MoB in I41/amd, +0.8% biaxial strain in the (100) plane; OFR2; V/N 10.4 Å^3/atom; vs expt.: unstrained MoB (I41/amd): volume = 10.23 Å³/atom (diffraction)
InVSe2 (indium vanadium selenide) in P-6m2, +1.5% [0001]/[1-100] shear strain; DFT-PBEsol; lowest zone-center optical phonon frequency (negative if imaginary) 18.50 cm⁻¹
Zr-Cu-Hg compound ZrCu2Hg in Fm-3m; DFT (r2SCAN); DOS near E_F (about ±0.2 eV) 0.325 states/eV per atom; average electron speed at the Fermi level 5.861 10⁵ m/s
Nb-Ru compound Nb3Ru in Pm-3n; revTPSS (remark: doubtful: it includes the strain energy of another functional's geometry); E_f -0.16 eV atom⁻¹
WP in P-6m2; vdW-DF3-opt2; DOS near E_F (about ±0.4 eV) 0.399 states/eV per atom
Ru-Rh compound RuRh in I41/amd; hybrid DFT (HSE06); calculated energy gap 0.00 eV
SnGe4Se4Te in R3m, +1.5% biaxial strain in the (0001) plane; B3PW91; calculated energy gap 1.09 eV
Ge1 S2 in I-42d; DFT (LDA); calculated energy gap 2.42 eV; vs expt.: Ge1 S2 (amorphous, glass): optical gap = 3.2 eV (approximate)
Mg-Y compound Mg2Y in I4/mmm; hybrid DFT (HSE06); calculated energy gap 0.00 eV
TiO (titanium oxide) in P-6m2; DFT-PBEsol; V/N 9.4 Å^3/atom; vs expt.: TiO (Fm-3m): volume = 9.11 Å³/atom (diffraction)
CdHgZn2S4 (cadmium mercury zinc sulfide) in P-42m, +1.8% [110]/[001] shear strain; PET-OMAD-S (machine-learned potential) (remark: without LO-TO splitting); top zone-centre optical mode 302 cm⁻¹
La2ZnGe (lanthanum zinc germanide) in Fm-3m; HISS+SOC; DOS near E_F (about ±0.2 eV) 0.481 states/eV per atom; average electron speed at the Fermi level 5.259 10⁵ m/s